Task: estimate the optB88-vdW result for scandium titanium phosphide (ScTi3P2) (I4mm, #107).
Answer: volume per atom 16 Å^3/atom

When Mo5Si3 (I4/mcm) at ambient pressure is measured, the volume is 14.17 Å³/atom (diffraction).
Task: estimate the MACE-MPA-0 (machine-learned potential) result for tetragonal Mo5Si3 (I4/mcm) (at 6 GPa).
Answer: volume per atom 14 Å^3/atom